Computed values

(001) cubic PdSe2 surface (Pa-3, no. 205), film thickness 6.3 Å by DFT-PBEsol => mean nearest-neighbor separation 2.463 Å, vertical distance between the film's topmost and bottommost nuclei 4.626 Å, separation of the closest pair of atoms 2.436 Å
orthorhombic ScNbSi2 (Pmn21, no. 31) by DFT-r2SCAN => calculated VBM–CBM gap 0.0 eV
monoclinic In3Al2GaP3As3 (Cm, no. 8) by DFT-PBEsol => V/N 24 Å³/atom
rhombohedral MoSeTe (R3m, no. 160) by PBE+D3(BJ) => hole effective mass m_h* harmonically averaged over directions 1.054 m0
monoclinic AlInN2 (Cm, no. 8) by PW91 (remark: doubtful: it includes the strain energy of another functional's geometry) => formation enthalpy -0.6 eV/atom
(001) FeB-type HfSi surface, film thickness 10.5 Å by PBE+SOC => near-Fermi-level density of states (DOS, window half-width ≈ 0.2 eV) 0.614 states/eV per atom
beta-Sn3N4 (P63/m) by SevenNet-0 (machine-learned potential) => V/N 17 Å³/atom
orthorhombic Au2Ag7InSn2 (Amm2, no. 38) by PET-MAD-S 1.6 (machine-learned potential) => transverse acoustic velocity v_T in polycrystalline form 1.188 km s⁻¹, Debye temperature (elastic) 149.3 K
cubic Te (Pm-3m, no. 221) by PW91 => near-Fermi-level density of states (DOS, window half-width ≈ 0.2 eV) 0.577 states/eV per atom, mean carrier speed at the Fermi energy 15.53 10⁵ m/s
monoclinic SnGe (Cm, no. 8), P substituting for Ge (P_Ge) (site 1 of 5), 1 of 15 replaced by DFT-PBE => near-Fermi-level density of states (DOS, window half-width ≈ 0.4 eV) 0.211 states/eV per atom
monoclinic In3Ga3As2Sb4 (Cm, no. 8) by PBE+D3(BJ) => calculated VBM–CBM gap 0.0 eV
RuCo4 (C2/m), (001) surface, 10.5 Å film by DFT-r2SCAN (remark: doubtful: it includes the strain energy of another functional's geometry) => surface energy per unit area 2.8 J/m^2
orthorhombic Nb5Ge3 (Fmmm, no. 69), neutral vacant Ge site (Va_Ge) (10-fold site), supercell size: 32 atoms, chemical potential limit: Nb-rich by PET-OMat-S (machine-learned potential) => ΔE_f 2.6 eV
lonsdaleite (C) (P63/mmc), (10-10) surface, 6.5 Å film, hydrogen-capped by r²SCAN+D4 (remark: doubtful: it includes the strain energy of another functional's geometry) => excess energy per unit surface area vs. the bulk and free H2 molecules -0.508 J/m^2
monoclinic InAl3N4 (Pm, no. 6), neutral Al-on-In antisite defect (Al_In), 32-atom supercell by DFT-PBE => mean radial shift ⟨Δr⟩ of the defect's first neighbours (negative if inward) -0.206 Å, maximum host-atom displacement Δr_max 0.215 Å
(001) monoclinic NaHS surface (P21/m, no. 11), film thickness 11.6 Å by DFT-r2SCAN => vertical distance between the film's topmost and bottommost nuclei 8.888 Å, separation of the closest pair of atoms 1.344 Å
orthorhombic Ti4CN3 (Cmmm, no. 65), neutral O interstitial defect (O_i), 32-atom supercell by DFT-PBEsol => near-Fermi-level density of states (DOS, window half-width ≈ 0.4 eV) 0.331 states/eV per atom
(100) tetragonal BaCdSbF surface (P4/nmm, no. 129), film thickness 7.0 Å by HSE06@PBE => ionization potential (IP) 3.5 eV
(001) eta-AuSn4 surface (Ccce, no. 68), film thickness 13.3 Å by DFT-PBE => work function Φ 4.2 eV
rhombohedral Hf2CH (R-3m, no. 166), O substituting for C (O_C), 1 of 7 replaced by rSCAN => near-Fermi-level density of states (DOS, window half-width ≈ 0.4 eV) 0.405 states/eV per atom
(110) tetragonal WAs surface (I41md, no. 109), film thickness 4.7 Å by AM05 (remark: doubtful: it includes the strain energy of another functional's geometry) => surface energy per unit area 1.1 J/m^2
LiNbO3-type LiTaO3, Mo substituting for Ta (Mo_Ta), 1 of 8 replaced by DFT-PBE => cell spin magnetic moment 0.998 μ_B
orthorhombic Ge2SSe (Pmc21, no. 26), two-dimensional structure, 1-layer-thick film by rev-vdW-DF2 => conduction-band effective mass 0.28 m0
zincblende MgTe by DFT-PBEsol => calculated maximum bandgap in the neighbourhood of the Fermi energy 2.111 eV, calculated energy gap between occupied and unoccupied states 2.111 eV [experiment: band gap 3.5 eV (quoted in the Experimental column of Table 1)]